Simulation summary

compound	space group	system	method	computed band gap [eV]	observed
cubic perovskite CsPbBr3	-	-	PBEsol	1.36	-
Cd2P3Cl	C2/c	-	HSE06@PBE	1.84	band gap = 1.87 eV (powder)
GeBiSbTe4	-	two-dimensional crystal	HSEsol	0.59	-
Na3LiBr4	P-43m	-	HSE06@PBE	5.35	-
rhombohedral Sb2Te3	R-3m	two-dimensional crystal, 1 layer	HSEsol	1.02	bulk Sb2Te3 (tetradymite, R-3m): band gap = 0.3 eV (298 K)
ZrGeSi	F222	(110) surface, 6.6 Å film	PBEsol	0.00	-
In2Al2AsP2Sb	Pm	-	PBEsol	0.35	-
(100)-oriented ordered Ta0.5Nb0.5Te4 surface	P422	13.0 Å film	PBEsol	0.00	-
ordered MoS1.5Se0.5	C2/m	two-dimensional crystal, 1 layer	PBE+D3(BJ)	1.68	MoS1.5Se0.5 (alloy, P63/mmc): optical gap = 1.79 eV (1 layer, photoluminescence)
HfSnO4	P2/c	(001) surface, 10.6 Å film	HSE06@PBE	3.87	-
InS	P-6m2	two-dimensional crystal, 4 layers	HSE06+D3(BJ)	1.90	bulk InS (orthorhombic, Pnnm): band gap = 1.9 eV
(100)-oriented AgCuAl2 surface	Imm2	7.3 Å film	r2SCAN	0.00	-
(10-10)-oriented NiAs-type CrSb surface	-	3.4 Å film	PBEsol	0.00	bulk CrSb (P63/mmc): band gap = 0 eV (metallic, no gap)
(100)-oriented tetragonal ZrO2 surface	-	5.4 Å film	HSE06@PBE	4.50	bulk ZrO2 (tetragonal, P42/nmc): band gap = 5.8 eV
Hf2Zr2S5Se3	-	two-dimensional crystal	PBE	0.61	-
(110)-oriented ordered Ti0.5Zr0.5N surface	P4/mmm	4.4 Å film	PBEsol	0.00	-
GeSi2C2Sn	P3m1	(11-20) surface, 3.5 Å film	PBE	0.58	-
HfZr2SeS5	-	sheet	PBE	0.97	-
Bi2Sb2S3Te3	Cm	sheet, 1 layer	HSE06@PBE	1.10	-
wurtzite ZnSe	P63mc	(11-20) surface, 8.1 Å film	r2SCAN	2.69	bulk ZnSe (wurtzite, P63mc): band gap = 2.8 eV (0 K, direct)
(100)-oriented Ga2AlAs2Sb surface	Imm2	8.4 Å film	HSE06@PBE	1.32	-
GeSiN2O	P21	(100) surface, 14.4 Å film	PBE0@PBE	5.18	-
(110)-oriented zinc-blende CdSe surface	F-43m	8.8 Å film	PBE	1.34	bulk CdSe (zincblende, F-43m): band gap = 1.7 eV (300 K)
Cd2Zn3S3Se2	R3m	-	revTPSS	1.45	-
AgAl	R-3m	(10-11) surface, 7.7 Å film	PBE+D3	0.00	-
InGaSSe	R3m	two-dimensional crystal, 2 layers	PBE+D3(BJ)	1.18	-
GeS	-	two-dimensional crystal	HSE06@PBE	2.34	-
InBi	-	(100) film, about 10 Å thick, with P for the outermost Bi	RPBE	0.00	-
CdI2-type HfS2	-	two-dimensional crystal, 2 layers	HSE06@PBE	2.07	bulk HfS2 (P-3m1): band gap = 2.06 eV (20 K, transmittance and thermoreflectance)
InGa2Al3N6	P1	-	LDA	2.07	-
MnBi2Se2Te2	R3m	two-dimensional crystal, 1 layer	rev-vdW-DF2	0.60	-
ordered Hf0.5Zr0.5S2	C2/m	-	PBE0@PBE	2.31	-